KYbP2O7 (P21/c): calculated and measured properties

Volume: calculated: DFT (r2SCAN) 15.25 Å³/atom | experiment: 15.17 Å³/atom (298 K, diffraction)